First-principles data

At the PBE level, Tl4V2O7 (P-3m1) shows a cell length a of 6.076 Å, a unit cell dimension c of 7.913 Å, a D_calc of 6.770 g cm⁻³ and a mean nearest-neighbor separation of 2.019 Å. Measurements on it find a = 5.939, c = 7.732 Å (293 K, diffraction). Measurements on Tl4V2O7 (phase not stated) find a density of 8.21 g/cm³ (292 K).
According to HSE06, SrTiO3 (Amm2) (keeping the BaTiO3 lattice) has a theoretical band gap of 3.86 eV. Measurements on unstrained SrTiO3 (perovskite, Pm-3m) find a band gap of 3.25 eV (ellipsometry).
According to PBEsol, Ti2PdNiSi4 (Pm) (+3.6% strain applied along the [001] axis) has an average volume per atom of 14.0 Å³/atom.
According to r2SCAN, t-HfO2 (at a pressure of 4 GPa) has an average volume per atom of 10.9 Å³/atom. Measurements on HfO2 (P21/c) at ambient pressure find a volume of 11.53 Å³/atom (diffraction).
According to PET-MAD-S 1.6 (machine-learned potential), HfPtSi (Pnma) (+2.4% (001) biaxial strain) has an average volume per atom of 16.5 Å³/atom. When unstrained HfPtSi (Pnma) is measured, the volume is 15.91 Å³/atom (diffraction).
At the HSE06@PBE level, Ca2NH (P-3m1) shows a theoretical band gap of 2.73 eV.
At the rev-vdW-DF2 level, α-Sn (Fd-3m) shows an isotropic Poisson ratio (VRH) of 0.274, a Vickers hardness predicted by an empirical model of 3.066 GPa, a polycrystalline longitudinal sound velocity of 3.454 km s⁻¹, a polycrystalline transverse sound velocity of 1.929 km s⁻¹ and an elastic-constant Debye temperature TD of 193.4 K. When it is measured, the Debye temperature is 210 K (gray, calorimetric, low-temperature limit). When Sn (I41/amd) is measured, the Poisson's ratio is 0.33 (293 K, annealed), the longitudinal speed of sound is 3.43 km/s and the transverse speed of sound is 1.67 km/s (298 K). When Sn (body-centred tetragonal, I41/amd) is measured, the Knoop hardness is 7 kgf/mm², or 0.069 GPa.
At the r2SCAN level, AuPd4In3 (P-6m2) (remark: doubtful) shows a density of states within about 0.2 eV of the Fermi energy of 0.551 states/eV per atom.
According to PBEsol, γ′-TaCo3 has a density of states within about 0.2 eV of the Fermi energy of 0.978 states/eV per atom, a Fermi velocity averaged over the Fermi surface of 2.591 10⁵ m/s, a Voigt–Reuss–Hill shear modulus of 150.8 GPa, a VRH-averaged elastic modulus E of 382.4 GPa, a second-order elastic constant C11 of 414.9 GPa and a second-order elastic constant C12 of 204.3 GPa.
At the rev-vdW-DF2 level, PbSn3O4 (Cm) shows an average volume per atom of 18.2 Å³/atom.
According to PET-OMat-S (machine-learned potential), Li5AlN2Te (P4/mmm) has an average volume per atom of 15.5 Å³/atom.
According to PBEsol, GaAl2BAs4 (Cm) (+0.8% strain applied along the [100] axis) has a theoretical lowest direct band-gap energy E_dir of 0.219 eV.
At the PBEsol level, In5P3Sb2 (Cm) (+2.4% biaxial strain in the (001) plane) shows a largest P–ligand distance in the first coordination shell of 2.621 Å and a strain component in the direction normal to (001) of -2.234 %.
At the HSEsol level, ordered Ge0.2Si0.8 (R-3m) shows a theoretical lowest direct band-gap energy E_dir of 1.955 eV.
According to PBEsol, a nanosheet of TaS2 has a formation enthalpy of -1.11 eV per atom.
At the WC level, NbMoPt6 (P-6m2) (keeping the NbMoCo6 lattice) shows a theoretical band gap of 0.00 eV.
According to PBE+D3(BJ), ZrCl4 (P2/c) (-3.6% (001) biaxial strain) has a theoretical lowest direct band-gap energy E_dir of 3.572 eV.
According to revPBE, Cd2MnO4 (Fmmm) (at a pressure of 7.5 GPa) has a net spin moment of 0.00 μB/atom.
At the PBE level, TiVO4 (Cmmm) (biaxially strained by +1% in the (010) plane, cell otherwise fixed) shows a density of states within about 0.2 eV of the Fermi energy of 0.493 states/eV per atom, a spin polarization around the Fermi energy of 99.95 % and a highest spin magnetic moment among all atomic sites of 1.083 μ_B.
At the rev-vdW-DF2 level, BaAl2HfO6 (P4/mmm) shows an electron effective mass of 0.51 mₑ.
At the PET-OMat-S+D3(BJ) (machine-learned potential) level, ordered In0.8Al0.2P0.6Sb0.4 (Cm) shows a Voigt–Reuss–Hill shear modulus of 26.71 GPa and a VRH-averaged elastic modulus E of 68.95 GPa.
According to PBEsol, AsTe (P6_3/mmc) (initially NiAs-type) has a density of states within about 0.2 eV of the Fermi energy of 0.564 states/eV per atom and a Fermi velocity averaged over the Fermi surface of 8.863 10⁵ m/s.
At the SevenNet-l3i5 (machine-learned potential) level, ZrVN2 (P-3m1) (-1.5% (0001) biaxial strain) (remark: without LO-TO splitting) shows a highest phonon wavenumber at q = 0 (without LO–TO splitting) of 571 1/cm.
According to AM05, TiPdGe (P4/nmm) has a formation enthalpy of -0.48 eV per atom.